DFT results

r²SCAN predicts that a (111)-oriented TiCrMnC surface [P4/nmm] has a workfunction of 4.2 eV.
r²SCAN gives KNiO₂ [P-1] a total magnetic moment per atom of 0.0 Bohr magnetons per atom.
As measured, KFeS2 (C2/c) has an ordered moment of 2.43 μB (for Fe). r²SCAN predicts that KFeS₂ [C2/c] has a largest local moment of 3.24 μB and a magnetization of 0.00 T.
r²SCAN predicts that Co₆B [Pmmn] (remark: the magnetic order is undecided) has a largest local moment of 2.09 μB, a magnetization of 1.68 T, an abs(P(E_F)) of 60 % and a magnetic energy difference ΔE = E_other − E_FM (lowest-energy other order) of 0.0 meV per magnetic atom.
r²SCAN predicts that Fe3Ru3Ag [Pmm2] has a ΔH_f of 0.1 eV atom⁻¹.
r²SCAN predicts that orthorhombic RuB₂ has a ΔH_f of -0.3 eV atom⁻¹.
r²SCAN predicts that Cs₂CuF₆ [I4/mmm] has a density ρ of 4.14 g/cc, an energy relative to the most stable decomposition products of -45 meV atom⁻¹ and a crystal binding energy relative to isolated atoms of 3.39 eV atom⁻¹.
HSE06 gives SrZrAs₂ [R-3m] a highest Γ-point phonon frequency without LO–TO splitting (HSE06) of 213 cm^-1.
r²SCAN predicts that HfZr₃W₂Re₆ [P3m1] has a ΔH_f of -0.4 eV atom⁻¹.
r²SCAN gives Hf₃Si₅ [Cmcm] a total magnetic moment per atom of 0.0 Bohr magnetons per atom.
r²SCAN gives TiNb5Mn9Sn4Ge [I-4] a largest local moment of 3.44 μB, a magnetization of 0.91 T, an abs(P(E_F)) of 17 % and a magnetic energy difference ΔE = E_other − E_FM (lowest-energy other order) of 68 meV per magnetic atom.
r2SCAN+rVV10 predicts that GeB₂Se₅ [Cmc2₁] has a ΔH_f of -0.1 eV atom⁻¹.
r²SCAN predicts that A15 Nb₃Ir has a total magnetic moment per atom of 0.0 Bohr magnetons per atom.
HSE06 gives CsAgI₂ [I4/mcm] a calculated VBM–CBM gap of 3.7 eV.
r2SCAN+U predicts that Rb₂Cu₃SbF₁₁ [Cm] has a total magnetic moment per atom of 0.0 Bohr magnetons per atom.
r2SCAN+rVV10 gives MgAuInSe₂ [P2₁/m] an atomic volume of 23 Å^3/atom.
r2SCAN+rVV10 gives AuAs [Imma] (nonmagnetic calculation) a calculated VBM–CBM gap of 0.0 eV.
r²SCAN predicts that Pd2AuGaO5 [C2/m] has a total magnetic moment per atom of 0.0 Bohr magnetons per atom.
r2SCAN+rVV10 gives HfSi₂N₄ [P2₁/c] a ΔH_f of -1.5 eV atom⁻¹.
r²SCAN gives TiSi₂N₄ [Pbca] a total magnetic moment per atom of 0.0 Bohr magnetons per atom.
When Ti2Sn (P63/mmc) is measured, the volume is 17.81 Å³/atom (diffraction). r²SCAN gives Ti₂Sn [P6₃/mmc] an atomic volume of 18 Å^3/atom.
r2SCAN+rVV10 predicts that YIF₈ [P2₁] has an atomic volume of 15 Å^3/atom.
r²SCAN gives a (010)-oriented Ca₃YAlTi₃O₁₂ surface [P1] a surface energy per unit area of 1.4 J m-2.
r²SCAN predicts that Cu₃GaO₆ [Pna2₁] has an atomic volume of 10 Å^3/atom.